{"formula": "Ni2FeMn", "sg": "P4/mmm", "case": "-3% biaxial strain in the (001) plane, other dimensions held", "xc": "PBEsol", "remark": "doubtful", "E(ε) − E(0) [meV/atom]": 29.80}
{"formula": "alpha-quartz SiO2", "case": "+2.4% biaxial strain in the (0001) plane", "xc": "Vashishta (force field)", "average volume per atom [Å3/atom]": 13.0, "measured": "unstrained SiO2 (P3221): volume 12.55 Å³/atom (diffraction)"}
{"formula": "ordered Ga0.5Al0.5P", "sg": "R3m", "xc": "r2SCAN+rVV10", "average volume per atom [Å3/atom]": 20.2}
{"formula": "NiPtScSi2", "sg": "I4mm", "case": "on the lattice of LaPtNiSi2", "xc": "PBEsol", "avg. NN distance rNN [Å]": 2.514, "mean Sc-site bond distance (CN = 18) [Å]": 3.262}
{"formula": "SnCd2Pb2Se5", "sg": "R3m", "xc": "r2SCAN", "theoretical density [g/cm3]": 7.271, "avg. NN distance rNN [Å]": 2.955, "lattice parameter along the a axis [Å]": 4.206, "unit cell dimension c [Å]": 51.56, "mean Se-site bond distance (CN = 6) [Å]": 2.977}
{"formula": "Lu2FeAl3", "sg": "R-3m", "xc": "optB88-vdW", "net spin moment [μ_B/atom]": 0.32}
{"formula": "AlGaInSb3", "sg": "P3m1", "case": "+6.75% shear strain between [1-100] and [0001]", "xc": "MACE-MPA-0+D3(BJ) (machine-learned potential)", "E(ε) − E(0) [meV/atom]": 8.364, "σ_shear [GPa]": 1.300}
{"formula": "TiZrHfN3", "sg": "P3m1", "case": "-1.5% biaxial strain in the (0001) plane", "xc": "MS2", "remark": "doubtful: the k-mesh, or the interpolation on it, may be too coarse", "N(E) within ~0.2 eV of EF [states/eV per atom]": 0.329}